DFT results

rutile GeO$_2$ (space group P4$_2$/mnm) by DFT (r2SCAN) => V/N 9.3 Å3/atom [measured: volume = 9.26 Å³/atom (diffraction)]
Zn$_2$Ag$_4$Ca (space group I4/mmm) by DFT (r2SCAN) => basal-plane ρ$_e$-ph at 300 K 12.73 μΩ cm, ρ$_{ph}$(300 K) along c 10.85 μΩ cm, electron-phonon coupling parameter 0.382, 300 K electron mean free path 10.98 nm
pyrite PtN$_2$, +0.75% [001] uniaxial strain by sX-LDA => calculated lowest direct band-gap energy E$_{dir}$ 2.014 eV
InScY$_2$N$_4$ (space group P4/mmm), -1.5% biaxial strain parallel to (001), zero out-of-plane strain by DFT (PBEsol) (remark: without LO-TO splitting) => maximum zone-center phonon frequency (no LO-TO splitting) 494 1/cm
PSeCl (space group P2$_1$/m) by DFT (LDA) => lowest optical-branch frequency at the BZ center (negative for an imaginary mode) 83.82 1/cm
RbZn2BO3Cl2 (space group R32) by DFT (PBEsol) => V/N 21.4 Å3/atom
In$_4$AuCo (space group P4/mmm) by DFT (PBEsol) => E$_{form}$ -0.10 eV/atom
ordered ScZn$_{0.75}$Mg$_{0.25}$ (space group R$\bar{3}$m) by PET-MAD-S 1.6 (machine-learned potential) => c$_{44}$ 36.23 GPa, Hill-averaged Poisson ratio 0.246, aggregate compressional wave velocity V$_P$ 5.315 km/s, shear sound speed (polycrystalline) 3.084 km/s, elastic Debye temperature θ$_D$ 377.9 K